Relaxed structures from a DFT study of Bi on Se's site in CdSe (P63mc)

They can include metastable forms and reference structures, such as a clean host or a free molecule. Learned potentials proposed many of the starting structures, and made any amorphous part.

A periodic cell (BiCd48Se47, charge +2, atomic moments summing to 2.1 μB), relaxed in r2SCAN+rVV10:
96
Lattice="0 0 14.0861 12.9489 7.476 0 0 14.9521 0" pbc="T T T"
Bi 0.012 2.494 2.622
Se 4.369 2.54 2.62
Se 2.227 6.24 2.61
Se 6.506 6.239 2.629
Se 0.004 9.954 2.627
Se 4.326 9.971 2.606
Se 8.607 10.015 2.614
Se 2.147 13.663 2.616
Se 6.47 13.726 2.632
Se 10.746 13.721 2.617
Se 8.645 17.45 2.62
Se 10.819 21.137 2.619
Cd 6.454 8.72 3.509
Cd 2.178 8.754 3.502
Cd 4.344 12.44 3.508
Cd 6.521 16.203 3.537
Cd 10.787 16.229 3.529
Cd 8.63 19.915 3.53
Cd 4.375 5.016 3.564
Cd 0.011 12.414 3.563
Cd 8.597 12.49 3.563
Cd 0.013 5.416 3.66
Cd 10.43 8.516 3.665
Cd 2.54 15.994 3.667
Se 2.162 8.72 6.136
Se 6.48 8.722 6.142
Se 4.321 12.462 6.141
Se 0.002 4.991 6.217
Se 4.327 4.989 6.182
Se 10.787 8.713 6.222
Se 0.008 12.456 6.181
Se 8.633 12.462 6.181
Se 2.171 16.197 6.224
Se 6.48 16.198 6.165
Se 10.796 16.199 6.158
Se 8.637 19.935 6.159
Cd 6.49 6.241 7.042
Cd 0.011 9.954 7.039
Cd 4.318 9.968 7.014
Cd 6.466 13.707 7.044
Cd 8.639 17.444 7.043
Cd 0.001 2.491 7.077
Cd 2.191 6.255 7.058
Cd 8.599 9.981 7.061
Cd 2.172 13.669 7.062
Cd 10.763 13.729 7.067
Cd 4.357 17.463 7.07
Cd 10.793 21.137 7.068
Se 0.006 2.491 9.715
Se 2.178 6.238 9.69
Se 6.488 6.234 9.676
Se 0.005 9.961 9.673
Se 4.321 9.969 9.653
Se 8.623 9.977 9.692
Se 2.164 13.692 9.694
Se 6.473 13.711 9.678
Se 10.787 13.711 9.697
Se 8.638 17.444 9.677
Se 4.332 17.451 9.7
Se 10.797 21.169 9.698
Cd 0.011 5.014 10.519
Cd 4.338 4.994 10.548
Cd 2.169 8.738 10.539
Cd 6.462 8.721 10.541
Cd 10.766 8.71 10.517
Cd 0.007 12.442 10.55
Cd 4.332 12.447 10.544
Cd 8.623 12.471 10.55
Cd 2.189 16.179 10.525
Cd 10.795 16.21 10.548
Cd 6.492 16.194 10.552
Cd 8.629 19.927 10.552
Se 0.003 5.049 13.197
Se 4.331 4.99 13.196
Se 8.626 4.98 13.197
Se 2.16 8.738 13.184
Se 6.468 8.714 13.186
Se 10.738 8.692 13.196
Se 0.005 12.453 13.196
Se 4.335 12.459 13.188
Se 8.628 12.468 13.196
Se 2.216 16.171 13.202
Se 6.49 16.193 13.195
Se 10.797 16.215 13.192
Cd 0 2.494 13.587
Cd 2.2 6.26 14.039
Cd 4.321 9.97 14.046
Cd 8.592 9.988 14.043
Cd 2.17 13.663 14.045
Cd 10.759 13.738 14.047
Cd 10.789 21.139 14.049
Cd 6.484 6.235 14.07
Cd 0.005 9.965 14.067
Cd 6.475 13.712 14.072
Cd 8.638 17.445 14.061
Cd 4.364 17.464 14.051

A periodic cell (BiCd48Se47, charge +4, atomic moments summing to 0.6 μB), relaxed in r2SCAN+rVV10:
96
Lattice="0 0 14.0861 12.9489 7.476 0 0 14.9521 0" pbc="T T T"
Bi 1.685 3.401 1.273
Se 4.233 2.534 2.507
Se 2.151 6.104 2.514
Se 8.568 17.431 2.544
Se 6.503 6.24 2.577
Se 4.287 9.9 2.552
Se 8.625 10.016 2.564
Se 2.114 13.651 2.584
Se 6.402 13.658 2.612
Se 10.719 13.689 2.586
Se 12.904 17.385 2.614
Se 10.834 21.106 2.571
Cd 6.469 8.736 3.446
Cd 8.632 19.901 3.446
Cd 2.138 8.766 3.491
Cd 4.263 12.356 3.479
Cd 6.536 16.113 3.491
Cd 10.696 16.203 3.47
Cd 4.416 5.04 3.57
Cd 0.001 12.376 3.559
Cd 8.566 12.473 3.552
Cd 10.307 8.416 3.663
Cd 12.872 13.044 3.805
Cd 2.644 15.83 3.81
Se 2.148 8.648 6.1
Se 6.458 8.694 6.071
Se 4.286 12.434 6.105
Se 6.445 16.17 6.1
Se 10.787 16.152 6.099
Se 8.617 19.89 6.073
Se 4.326 4.961 6.164
Se 10.761 8.668 6.194
Se 0.034 12.43 6.161
Se 8.649 12.457 6.156
Se 0.009 4.962 6.288
Se 2.184 16.18 6.299
Cd 6.509 6.222 6.979
Cd 4.309 9.936 6.951
Cd 12.907 9.91 7.024
Cd 8.563 9.964 6.975
Cd 6.453 13.664 6.961
Cd 8.636 17.408 6.957
Cd 12.943 17.395 6.96
Cd 10.776 21.067 6.973
Cd 2.215 6.214 7.093
Cd 2.173 13.631 7.108
Cd 10.756 13.72 7.096
Cd 4.386 17.457 7.09
Se 6.524 6.25 9.614
Se 4.294 9.954 9.589
Se 8.547 10.005 9.6
Se 6.457 13.667 9.596
Se 8.631 17.412 9.593
Se 12.923 17.432 9.597
Se 10.787 21.058 9.597
Se 4.365 2.521 9.723
Se 2.201 6.229 9.724
Se 2.16 13.691 9.739
Se 10.79 13.696 9.727
Se 12.868 9.909 9.773
Cd 10.529 8.549 10.382
Cd 2.226 16.193 10.415
Cd 0.027 5.025 10.454
Cd 4.407 5.033 10.517
Cd 6.428 8.725 10.501
Cd 2.13 8.769 10.458
Cd 4.343 12.409 10.505
Cd 8.597 12.466 10.514
Cd 6.52 16.13 10.451
Cd 10.781 16.222 10.507
Cd 8.612 19.875 10.503
Cd 12.943 19.882 10.525
Cd 12.746 9.801 12.641
Se 10.572 8.566 13.065
Se 6.434 8.719 13.139
Se 2.129 8.856 13.104
Se 4.311 12.492 13.147
Se 6.612 16.059 13.098
Se 10.853 16.147 13.148
Se 8.605 19.864 13.142
Se 4.361 5.007 13.173
Se 8.657 12.443 13.154
Se 0.011 12.47 13.162
Se 2.179 1.327 13.291
Se 0.067 4.898 13.293
Cd 4.619 17.446 13.839
Cd 2.263 6.428 13.854
Cd 6.535 6.257 14.03
Cd 4.32 10.008 14.003
Cd 8.56 9.981 14.008
Cd 2.159 13.68 14.03
Cd 10.777 13.687 14.034
Cd 8.705 17.384 13.999
Cd 10.761 21.064 14.015
Cd 6.49 13.611 14.074
Cd 12.913 17.48 14.072

A periodic cell (BiCd48Se47, charge +3), relaxed in r2SCAN+rVV10:
96
Lattice="0 0 14.0861 12.9489 7.476 0 0 14.9521 0" pbc="T T T"
Cd 8.63 10 0.048
Bi 12.72 7.979 1.47
Se 10.818 21.136 2.518
Se 4.281 2.517 2.596
Se 2.193 6.215 2.583
Se 6.425 6.308 2.587
Se 0.03 9.875 2.568
Se 4.343 10.031 2.579
Se 2.063 13.729 2.576
Se 10.71 13.684 2.583
Se 6.453 13.758 2.601
Se 8.646 17.524 2.568
Se 8.714 9.968 2.672
Cd 10.76 16.206 3.439
Cd 4.335 4.995 3.548
Cd 2.238 8.728 3.466
Cd 6.493 8.791 3.511
Cd 4.36 12.471 3.522
Cd 8.546 12.452 3.54
Cd 6.499 16.261 3.459
Cd 12.909 19.764 3.532
Cd 8.46 5.005 3.552
Cd 10.99 8.97 3.597
Cd 12.927 12.969 3.68
Cd 2.517 16.016 3.791
Se 8.642 5.013 6.147
Se 2.162 8.739 6.095
Se 6.474 8.754 6.136
Se 0.002 12.453 6.135
Se 4.288 12.491 6.133
Se 6.452 16.209 6.096
Se 10.787 16.217 6.074
Se 0.002 4.982 6.214
Se 4.325 4.973 6.157
Se 10.803 8.753 6.19
Se 8.611 12.46 6.161
Se 2.125 1.271 6.312
Cd 2.202 6.277 6.997
Cd 6.466 6.267 6.994
Cd 4.306 9.983 6.991
Cd 6.46 13.728 6.998
Cd 10.753 13.753 6.982
Cd 8.622 17.433 6.959
Cd 12.944 17.423 6.988
Cd 10.813 21.186 7.002
Cd 8.607 9.983 7.054
Cd 2.138 13.674 7.064
Cd 4.362 17.46 7.077
Cd 12.895 9.989 7.162
Se 2.222 6.258 9.62
Se 6.455 6.268 9.625
Se 0.015 9.913 9.62
Se 4.342 9.985 9.624
Se 6.481 13.716 9.632
Se 10.721 13.747 9.611
Se 8.629 17.442 9.593
Se 8.67 9.954 9.698
Se 2.148 13.675 9.69
Se 4.341 17.445 9.701
Se 10.82 21.148 9.653
Se 0.012 2.549 9.856
Cd 8.597 4.981 10.394
Cd 12.939 12.697 10.428
Cd 4.34 4.989 10.521
Cd 10.765 8.643 10.512
Cd 2.202 8.741 10.502
Cd 6.476 8.741 10.52
Cd 0.008 12.374 10.491
Cd 4.348 12.46 10.486
Cd 8.612 12.458 10.512
Cd 2.239 16.141 10.511
Cd 6.513 16.191 10.521
Cd 10.774 16.227 10.505
Cd 12.921 10.128 12.816
Se 8.466 4.922 13.047
Se 2.203 8.722 13.145
Se 0.029 12.389 13.139
Se 4.383 12.424 13.133
Se 12.927 12.657 13.102
Se 10.763 16.233 13.148
Se 4.315 4.972 13.162
Se 6.532 8.745 13.166
Se 8.633 12.429 13.155
Se 2.137 16.177 13.231
Se 6.434 16.159 13.163
Se 10.796 8.622 13.335
Cd 2.233 13.589 13.928
Cd 10.675 20.826 13.894
Cd 4.325 2.503 14.023
Cd 2.21 6.25 14.017
Cd 6.431 6.278 14.033
Cd 0.024 9.895 14.011
Cd 4.354 9.946 14.022
Cd 6.501 13.686 14.048
Cd 10.708 13.759 14.018
Cd 8.577 17.421 14.007

A periodic cell (BiCd24Se23, charge +4, atomic moments summing to 0.6 μB), relaxed in r2SCAN+rVV10:
48
Lattice="8.6326 0 -7.0431 -4.3163 7.476 -7.0431 4.3163 7.476 7.0431" pbc="T T T"
Bi 4.326 7.87 -9.901
Se 4.299 5.014 -7.963
Se 2.194 8.708 -8.002
Se 6.45 8.709 -8.026
Cd 6.487 6.18 -7.05
Cd 4.323 10.112 -7.062
Cd 2.112 6.18 -7.007
Se 4.039 2.734 -4.54
Se 6.432 6.231 -4.451
Se 8.618 9.764 -4.522
Se 4.462 10.114 -4.481
Se 0.34 10.2 -4.548
Se -2.234 6.303 -4.38
Se 2.107 6.354 -4.413
Se 6.583 13.773 -4.335
Cd 2.396 8.823 -3.58
Cd 0.028 5.034 -3.519
Cd 4.252 5.144 -3.492
Cd 6.425 8.697 -3.519
Cd 8.674 12.093 -3.52
Cd 5.576 1.11 -3.449
Cd 8.66 5.544 -3.379
Cd -1.179 8.553 -3.447
Cd 4.318 12.51 -3.443
Se 2.142 8.735 -0.973
Se 2.223 1.233 -0.91
Se 0.031 5.058 -0.881
Se 4.366 5.066 -0.903
Se 8.64 5.086 -0.851
Se 6.398 8.743 -0.913
Se 10.725 8.73 -0.892
Se -0.03 12.498 -0.843
Se 4.285 12.468 -0.836
Cd 0 2.503 -0.636
Cd 4.264 2.622 -0.093
Cd 2.211 6.282 -0.061
Cd 0.078 10.024 -0.077
Cd 8.546 9.965 -0.117
Cd 6.47 6.304 0.045
Cd 10.81 6.281 0.026
Cd 4.259 9.965 -0.005
Cd 2.135 13.712 -0.032
Se 2.249 6.176 2.57
Se 4.196 10.055 2.638
Se 6.565 6.329 2.661
Cd 2.168 8.639 3.489
Cd 6.328 8.802 3.463
Cd 4.423 5.13 3.593

A periodic cell (BiCd24Se23, atomic moments summing to 0.7 μB), relaxed in r2SCAN+rVV10:
48
Lattice="8.6326 0 -7.0431 -4.3163 7.476 -7.0431 4.3163 7.476 7.0431" pbc="T T T"
Cd 4.399 4.982 -10.535
Cd 6.528 8.492 -10.385
Cd 2.122 8.538 -10.328
Se 4.327 4.983 -7.897
Se 6.458 8.694 -7.784
Se 2.098 8.717 -7.739
Cd 4.295 10.027 -7.067
Cd 2.155 6.173 -7.005
Cd 8.634 9.985 -7.035
Cd 6.475 6.186 -6.937
Se -2.087 6.14 -4.476
Se 4.492 2.485 -4.425
Bi 8.675 2.498 -4.435
Se 2.264 6.236 -4.373
Se 4.272 9.999 -4.408
Se 8.644 9.988 -4.396
Se 6.51 13.642 -4.371
Se 6.472 6.324 -4.32
Se -0.102 9.965 -4.338
Cd 2.285 1.269 -3.65
Cd 0.108 4.975 -3.605
Cd 2.114 8.749 -3.559
Cd 4.398 4.946 -3.476
Cd 8.649 5.116 -3.459
Cd 6.447 8.824 -3.51
Cd 4.303 12.462 -3.516
Se 2.165 1.242 -1.017
Se -0.046 5.033 -0.974
Se 10.77 8.71 -0.961
Se 2.123 8.723 -0.909
Se 6.454 8.738 -0.864
Se -0.037 12.464 -0.893
Se 4.298 12.474 -0.878
Se 4.275 4.958 -0.842
Se 8.623 5.055 -0.81
Cd -0.002 2.509 -0.178
Cd 2.116 13.743 -0.081
Cd 2.095 6.222 -0.034
Cd 6.417 6.235 -0.004
Cd 10.799 6.276 0.028
Cd 8.643 9.946 -0.031
Cd 4.27 9.968 -0.041
Cd 4.2 2.482 0.072
Se 6.473 6.224 2.636
Se 2.177 6.292 2.603
Se 4.397 9.959 2.597
Cd 4.292 5.016 3.508
Cd 2.205 8.774 3.454

A periodic cell (BiCd24Se23, charge +5), relaxed in HSE06 with forces of up to 0.12 eV/Å left:
48
Lattice="8.6326 0 -7.0431 -4.3163 7.476 -7.0431 4.3163 7.476 7.0431" pbc="T T T"
Cd 1.691 8.423 -10.484
Cd 4.282 4.971 -10.382
Se 2.453 8.496 -8.019
Se 4.333 4.892 -7.793
Se 6.571 8.579 -7.785
Cd 0.452 9.667 -7.107
Cd 4.452 9.932 -7.079
Cd 6.346 13.606 -6.952
Cd 2.195 6.084 -6.893
Cd 8.513 10.103 -6.912
Cd 6.401 6.114 -6.817
Se 4.27 10.022 -4.464
Se -0.083 10.057 -4.473
Se 4.303 2.545 -4.42
Se -2.247 6.179 -4.358
Se 6.466 13.591 -4.363
Se 2.079 6.253 -4.262
Se 8.43 10.002 -4.322
Se 6.287 6.223 -4.214
Cd -0.077 4.969 -3.588
Cd 10.525 8.71 -3.644
Cd 2.23 8.761 -3.558
Cd 4.153 4.931 -3.369
Cd 6.291 8.748 -3.424
Cd 4.333 12.4 -3.386
Cd 0.006 12.552 -3.373
Cd 8.544 5.608 -3.22
Cd -1.613 8.361 -3.228
Cd -0.223 2.262 -1.307
Se 10.532 8.519 -0.999
Se 2.08 9.088 -0.946
Se 2.225 1.299 -0.807
Se 0.006 4.905 -0.771
Se 8.474 4.94 -0.775
Se 6.306 8.621 -0.781
Se -0.093 12.535 -0.809
Se 4.298 12.515 -0.757
Se 4.062 4.854 -0.625
Cd 1.966 6.714 -0.205
Cd 8.49 9.876 -0.043
Cd 4.316 10.047 0.102
Cd 2.096 13.665 0.056
Cd 6.397 6.218 0.235
Bi 2.08 3.671 0.84
Se 2.1 6.131 2.504
Se 6.485 6.209 2.82
Se 4.222 9.883 2.829
Cd 6.53 8.722 3.444

A periodic cell (BiCd24Se23, charge +4, net moment 1 μB), relaxed in HSE06 with forces of up to 0.16 eV/Å left:
48
Lattice="8.6326 0 -7.0431 -4.3163 7.476 -7.0431 4.3163 7.476 7.0431" pbc="T T T"
Cd 4.3 4.962 -10.403
Cd 1.696 8.43 -10.446
Se 2.256 8.572 -7.938
Se 4.314 4.968 -7.807
Se 6.492 8.663 -7.839
Cd 0.277 9.983 -7.202
Cd 4.326 9.924 -7.071
Cd -2.171 6.194 -6.976
Cd 6.457 6.17 -6.959
Cd 8.548 10.038 -6.969
Cd 6.451 13.604 -6.972
Cd 2.136 6.121 -6.908
Se -0.098 10.073 -4.483
Se 4.316 2.578 -4.388
Se 6.406 6.315 -4.351
Se 4.209 10.009 -4.441
Se 8.461 10.009 -4.366
Se 6.486 13.61 -4.367
Se -2.184 6.144 -4.339
Se 2.121 6.215 -4.277
Cd 10.503 8.63 -3.665
Cd 2.209 1.285 -3.572
Cd -0.008 4.941 -3.514
Cd 2.188 8.707 -3.499
Cd 4.326 5.035 -3.419
Cd 6.305 8.802 -3.44
Cd 4.319 12.419 -3.424
Cd 0.063 12.555 -3.404
Cd -1.696 8.404 -3.279
Cd 8.546 5.56 -3.216
Cd -0.256 2.257 -1.311
Se 10.501 8.513 -1.009
Se 2.073 8.856 -0.877
Se 4.337 5.012 -0.802
Se 8.568 4.953 -0.761
Se 6.373 8.725 -0.804
Se -0.011 12.494 -0.824
Se 4.292 12.459 -0.788
Se 2.158 1.306 -0.72
Se 0.022 4.844 -0.713
Cd 2.199 6.397 -0.212
Cd 8.535 9.962 -0.003
Cd 6.459 6.283 0.132
Cd 4.266 9.984 0.072
Bi 1.718 3.376 1.261
Se 2.133 6.056 2.523
Se 6.513 6.266 2.76
Se 4.202 9.862 2.817

A periodic cell (BiCd24Se23, charge +3), relaxed in HSE06 with forces of up to 0.15 eV/Å left:
48
Lattice="8.6326 0 -7.0431 -4.3163 7.476 -7.0431 4.3163 7.476 7.0431" pbc="T T T"
Cd 1.742 8.427 -10.47
Cd 6.094 8.663 -10.493
Se 2.301 8.599 -7.963
Se 4.271 4.964 -7.863
Se 6.457 8.679 -7.93
Cd 6.415 6.195 -7.051
Cd 0.381 10.071 -7.146
Cd 2.101 6.145 -6.963
Cd 4.378 9.908 -6.97
Cd 8.56 9.99 -7.045
Cd 6.448 13.6 -7.005
Cd -2.214 6.182 -6.931
Se 0.004 10.066 -4.489
Se 4.337 2.578 -4.378
Se 6.437 6.302 -4.407
Se 8.471 9.934 -4.415
Se 4.154 9.981 -4.361
Se 6.487 13.587 -4.384
Se -2.23 6.212 -4.317
Se 2.129 6.181 -4.33
Cd 10.549 8.621 -3.614
Cd 2.197 1.338 -3.535
Cd -0.056 5.053 -3.46
Cd 0.115 12.524 -3.451
Cd 4.35 5.057 -3.444
Cd 2.125 8.614 -3.42
Cd 6.299 8.775 -3.449
Cd 4.315 12.422 -3.415
Cd 8.642 12.361 -3.436
Cd 8.555 5.497 -3.23
Cd -0.164 2.313 -1.224
Se 10.577 8.556 -0.953
Se -0.015 12.466 -0.853
Se -0.038 4.893 -0.766
Se 8.554 4.936 -0.753
Se 4.356 5.056 -0.829
Se 6.401 8.746 -0.807
Se 2.105 8.759 -0.808
Se 4.252 12.443 -0.777
Se 2.224 1.282 -0.677
Cd 2.141 6.266 -0.106
Cd 8.569 9.977 0.006
Cd 6.469 6.307 0.136
Cd 4.274 9.968 0.105
Bi 1.832 3.149 1.494
Se 2.154 6.078 2.596
Se 6.54 6.32 2.765
Se 4.205 9.935 2.849

A periodic cell (BiCd24Se23, charge +2, net moment 3 μB), relaxed in HSE06:
48
Lattice="8.6326 0 -7.0431 -4.3163 7.476 -7.0431 4.3163 7.476 7.0431" pbc="T T T"
Cd 4.323 4.952 -10.516
Cd 1.768 8.495 -10.409
Se 4.3 4.977 -7.897
Se 2.149 8.695 -7.868
Se 6.477 8.724 -7.872
Cd 2.144 6.184 -7.004
Cd 6.436 6.213 -7.046
Cd 4.305 9.962 -7.037
Cd 8.652 9.973 -7
Cd 6.487 13.681 -7.043
Se 4.295 2.534 -4.424
Bi 8.636 2.483 -4.434
Se -2.174 6.191 -4.416
Se 2.157 6.247 -4.376
Se 6.43 6.252 -4.41
Se 0.05 10.016 -4.408
Se 4.316 9.978 -4.417
Se 8.623 9.958 -4.373
Se 6.492 13.655 -4.407
Cd 0.019 4.975 -3.557
Cd 4.294 5.003 -3.481
Cd 2.196 8.729 -3.504
Cd 6.45 8.753 -3.505
Cd 4.31 12.436 -3.501
Cd 0.046 12.481 -3.462
Cd 8.647 5.46 -3.373
Cd -1.742 8.5 -3.362
Se 2.206 1.211 -0.887
Se -0.009 5.036 -0.89
Se 4.318 4.98 -0.863
Se 2.145 8.732 -0.873
Se 6.453 8.703 -0.874
Se 10.731 8.684 -0.897
Se 4.321 12.442 -0.869
Se 8.617 4.985 -0.84
Se -0.005 12.446 -0.848
Cd -0.009 2.484 -0.539
Cd 4.317 2.514 0
Cd 2.179 6.249 -0.043
Cd 6.445 6.237 0.029
Cd 4.308 9.954 0.002
Cd 8.588 9.963 -0.031
Cd 2.165 13.664 -0.024
Se 2.229 6.228 2.61
Se 6.497 6.228 2.659
Se 4.322 9.962 2.657
Cd 2.156 8.727 3.48
Cd 6.473 8.71 3.492

A periodic cell (BiCd24Se23, charge +1, net moment 2 μB), relaxed in HSE06:
48
Lattice="8.6326 0 -7.0431 -4.3163 7.476 -7.0431 4.3163 7.476 7.0431" pbc="T T T"
Cd 4.324 4.98 -10.539
Cd 1.853 8.606 -10.394
Se 6.468 8.713 -7.955
Se 4.313 4.992 -7.909
Se 2.169 8.711 -7.833
Cd 2.151 6.189 -7.004
Cd 6.462 6.226 -7.033
Cd 4.34 9.998 -7.048
Cd 8.619 9.967 -7.048
Cd 6.488 13.724 -7.02
Bi 8.661 2.531 -4.422
Se 4.306 2.558 -4.433
Se -2.115 6.109 -4.426
Se 2.144 6.242 -4.37
Se 6.417 6.328 -4.402
Se 0.045 10.012 -4.389
Se 4.312 9.994 -4.413
Se 8.619 9.985 -4.407
Se 6.493 13.718 -4.38
Cd 0.049 4.924 -3.493
Cd 4.316 5.036 -3.498
Cd -1.883 8.51 -3.516
Cd 2.192 8.73 -3.504
Cd 6.46 8.793 -3.493
Cd 4.314 12.462 -3.528
Cd 8.533 5.187 -3.386
Se 2.28 1.174 -0.954
Se 4.301 4.989 -0.867
Se 2.139 8.712 -0.866
Se 6.467 8.722 -0.86
Se 10.764 8.703 -0.922
Se 4.337 12.438 -0.89
Se -0.015 12.462 -0.852
Se -0.008 4.952 -0.836
Se 8.619 5.032 -0.783
Cd 0.076 2.371 -0.349
Cd 4.325 2.522 0.023
Cd 2.148 6.227 0.009
Cd 6.43 6.243 0.032
Cd 4.302 9.958 -0.008
Cd 8.629 9.974 -0.041
Cd 2.176 13.655 -0.026
Se 4.32 9.935 2.643
Se 2.126 6.214 2.652
Se 6.463 6.213 2.662
Cd 6.492 8.708 3.442
Cd 2.135 8.715 3.463
Cd 4.29 5.026 3.562

A periodic cell (BiCd24Se23, net moment 1 μB), relaxed in HSE06:
48
Lattice="8.6326 0 -7.0431 -4.3163 7.476 -7.0431 4.3163 7.476 7.0431" pbc="T T T"
Cd 4.346 4.992 -10.557
Cd 6.54 8.52 -10.437
Cd 2.01 8.622 -10.336
Se 4.326 4.982 -7.916
Se 2.133 8.718 -7.754
Se 6.502 8.688 -7.82
Cd 4.346 9.988 -7.053
Cd 2.167 6.181 -7.008
Cd 6.484 6.184 -6.988
Cd -0.067 9.97 -6.975
Bi 8.67 2.501 -4.45
Se -2.118 6.133 -4.46
Se 4.379 2.506 -4.429
Se 2.188 6.227 -4.378
Se 6.406 6.319 -4.363
Se 4.293 9.995 -4.4
Se 8.633 9.989 -4.397
Se 6.493 13.713 -4.377
Se -0.051 9.951 -4.34
Cd 0.04 4.942 -3.584
Cd 4.326 4.975 -3.481
Cd 2.148 8.73 -3.532
Cd 6.459 8.796 -3.51
Cd 4.318 12.468 -3.533
Cd 8.537 5.118 -3.432
Se 2.204 1.23 -0.985
Se -0.014 5.025 -0.96
Se 10.787 8.71 -0.965
Se 2.16 8.722 -0.886
Se 6.486 8.721 -0.868
Se -0.013 12.467 -0.875
Se 4.324 12.463 -0.889
Se 4.3 4.969 -0.845
Se 8.638 5.026 -0.797
Cd 0.028 2.5 -0.196
Cd 2.155 13.723 -0.055
Cd 2.127 6.225 -0.019
Cd 6.449 6.23 0.018
Cd 10.81 6.274 0.016
Cd 0.025 9.983 0.008
Cd 4.32 9.97 -0.036
Cd 8.668 9.954 -0.043
Se 2.123 6.215 2.626
Se 4.342 9.932 2.603
Se 6.458 6.208 2.653
Cd 2.159 8.71 3.446
Cd 6.525 8.719 3.427
Cd 4.278 4.99 3.526

A periodic cell (BiCd24Se23, charge -1), relaxed in HSE06:
48
Lattice="8.6326 0 -7.0431 -4.3163 7.476 -7.0431 4.3163 7.476 7.0431" pbc="T T T"
Cd 4.333 5.021 -10.55
Cd 2.091 8.688 -10.516
Se 4.327 4.982 -7.905
Se 2.101 8.698 -7.855
Se 6.504 8.685 -7.839
Cd 4.301 9.954 -7.114
Cd 2.154 6.209 -7.031
Cd 6.492 6.197 -6.982
Cd -0.049 9.944 -6.99
Cd 8.639 9.977 -7.027
Cd 6.478 13.722 -6.985
Se 4.268 2.486 -4.422
Bi 8.646 2.498 -4.402
Se -2.133 6.204 -4.423
Se 2.207 6.221 -4.393
Se 0.067 9.954 -4.358
Se 4.325 9.956 -4.444
Se 8.629 10.007 -4.389
Se 6.441 13.655 -4.353
Se 6.47 6.262 -4.35
Cd 0.027 5 -3.581
Cd 4.347 4.951 -3.504
Cd 8.676 5.082 -3.453
Cd 2.214 8.711 -3.518
Cd 6.47 8.753 -3.53
Cd 4.289 12.415 -3.527
Cd -2.074 8.679 -3.448
Se -0.011 5.017 -0.958
Se 2.164 1.229 -0.944
Se 4.304 4.958 -0.858
Se 2.155 8.713 -0.874
Se 6.465 8.714 -0.881
Se 10.756 8.691 -0.942
Se -0.016 12.465 -0.87
Se 4.306 12.451 -0.878
Se 8.631 5.016 -0.804
Cd -0.018 2.499 -0.107
Cd 2.134 6.208 -0.01
Cd 6.45 6.224 0.019
Cd 4.31 9.961 -0.009
Cd 8.641 9.953 -0.013
Cd 2.146 13.721 -0.015
Se 2.193 6.292 2.622
Se 4.32 9.98 2.624
Se 6.455 6.206 2.656
Cd 4.287 4.973 3.525
Cd 6.463 8.705 3.476
Cd 2.156 8.76 3.481

A periodic cell (BiCd24Se23, net moment 1 μB), relaxed in HSE06:
48
Lattice="8.6326 0 -7.0431 -4.3163 7.476 -7.0431 4.3163 7.476 7.0431" pbc="T T T"
Cd 4.385 5.008 -10.54
Cd 1.933 8.62 -10.41
Se 4.333 4.986 -7.905
Se 2.143 8.724 -7.824
Se 6.517 8.675 -7.82
Cd 4.357 9.974 -7.079
Cd 2.166 6.199 -7.029
Cd 6.504 6.177 -6.982
Cd -0.049 9.959 -6.988
Cd 6.5 13.731 -7.019
Se 4.32 2.526 -4.441
Bi 8.689 2.518 -4.43
Se -2.097 6.164 -4.447
Se 2.198 6.238 -4.394
Se 6.437 6.316 -4.356
Se -0.004 9.953 -4.356
Se 4.302 9.998 -4.419
Se 8.635 10.008 -4.394
Se 6.513 13.704 -4.374
Cd 0.054 4.961 -3.574
Cd 4.342 4.997 -3.487
Cd 2.176 8.731 -3.519
Cd 6.46 8.802 -3.522
Cd 4.322 12.464 -3.535
Cd 8.566 5.131 -3.385
Cd -2.075 8.575 -3.405
Se 10.738 8.678 -0.984
Se 2.175 1.239 -0.942
Se -0.01 4.988 -0.945
Se 4.303 4.963 -0.852
Se 2.16 8.709 -0.874
Se 6.46 8.719 -0.878
Se -0.006 12.461 -0.875
Se 4.323 12.466 -0.892
Se 8.627 5.027 -0.761
Cd -0.055 2.456 -0.17
Cd 8.638 9.951 -0.057
Cd 2.125 6.206 -0.018
Cd 6.431 6.239 0.03
Cd 0.025 9.979 0.014
Cd 4.31 9.974 -0.025
Cd 2.154 13.722 -0.043
Se 2.139 6.209 2.626
Se 4.336 9.948 2.612
Se 6.465 6.221 2.665
Cd 2.156 8.71 3.426
Cd 4.295 4.98 3.525
Cd 6.493 8.718 3.473

A periodic cell (BiCd24Se23, charge +2, net moment 1 μB), relaxed in HSE06 with forces of up to 0.11 eV/Å left:
48
Lattice="8.6326 0 -7.0431 -4.3163 7.476 -7.0431 4.3163 7.476 7.0431" pbc="T T T"
Cd 4.326 4.962 -10.497
Cd 1.773 8.507 -10.419
Cd 6.175 8.527 -10.306
Se 4.259 5.002 -7.876
Se 2.166 8.696 -7.881
Se 6.413 8.637 -7.756
Cd 2.096 6.201 -6.99
Cd 8.548 9.98 -7.014
Cd 6.47 13.669 -7.036
Cd 6.415 6.133 -6.928
Cd 4.295 9.942 -6.942
Se 4.365 2.594 -4.451
Se -2.189 6.196 -4.393
Se 2.149 6.266 -4.358
Se 8.475 9.995 -4.382
Se -0.181 10.101 -4.419
Se 6.499 13.674 -4.393
Se 6.554 6.178 -4.305
Se 4.206 9.948 -4.323
Cd 10.627 8.798 -3.565
Cd -0.005 5.069 -3.499
Cd 4.33 5.056 -3.468
Cd 6.374 8.685 -3.458
Cd 2.101 8.691 -3.404
Cd 4.36 12.42 -3.45
Cd 8.757 5.118 -3.328
Cd -0.016 2.358 -1.1
Se 2.271 1.14 -1.006
Se 4.285 5.008 -0.856
Se 10.664 8.658 -0.908
Se -0.031 12.443 -0.877
Se 8.611 4.94 -0.765
Se -0.06 4.958 -0.832
Se 2.074 8.737 -0.801
Se 6.392 8.719 -0.816
Se 4.284 12.424 -0.815
Cd 4.351 2.521 -0.067
Cd 8.557 9.99 -0.051
Cd 2.12 6.223 -0.022
Cd 6.443 6.227 0.003
Cd 2.115 13.659 0.009
Cd 4.248 9.956 0.087
Bi 1.496 3.099 1.859
Se 6.57 6.214 2.629
Se 2.218 6.335 2.629
Se 4.294 9.988 2.789
Cd 6.562 8.714 3.357
Cd 4.391 5.143 3.553
